First-principles data

| formula | space group | case | functional | remark | net magnetic moment [μB per atom] | measured |
|---|---|---|---|---|---|---|
| triclinic K2H4CoS2O10 | P-1, #2 | - | HSE06 | - | 0.16 | - |
| cubic Pb2FeNbO6 | Fm-3m, #225 | in the Pb2AlNbO6 lattice | r²SCAN | - | 0.50 | - |
| monoclinic CoNi4Cu3 | P2/m, #10 | - | WC | - | 0.42 | - |
| tetragonal ordered FeS0.25Te0.75 | P4mm, #99 | (001) plane strained biaxially by +1.5% | MGGAC | - | 1.31 | - |
| stannite-type CuMn2InSe4 | I-42m | -1% uniaxial strain along [110] | LC-ωPBE | - | 0.00 | - |
| tetragonal EuRuAs | P4/nmm, #129 | - | optB88-vdW+U | - | 2.49 | - |
| cubic CrIr3 | Pm-3m, #221 | +0.75% strain applied along the [111] axis | LDA | - | 0.26 | - |
| cubic Co2NiAl | Fm-3m, #225 | +1.6% strain applied along the [111] axis | vdW-DF-C09 | - | 0.56 | - |
| UAgCu4 | F-43m | - | HSE06 | not the ground state | 0.39 | - |
| monoclinic Ca2CoNi3 | C2/m, #12 | +2.4% strain applied along the [010] axis | HSE06 | - | 0.08 | - |
| Heusler Co2MnGa | - | (001) plane strained biaxially by +3.6% | rMGGAC | - | 1.27 | unstrained Co2MnGa (Fm-3m): saturation moment per atom 1.018 μB (single crystal, 5 K, SQUID magnetometry) |
| Co4PtPd2Ni3 | P4mm | at 15 GPa | HSE06 | doubtful: the run may have ended in a false, metastable or unconverged electronic or spin state | 1.08 | - |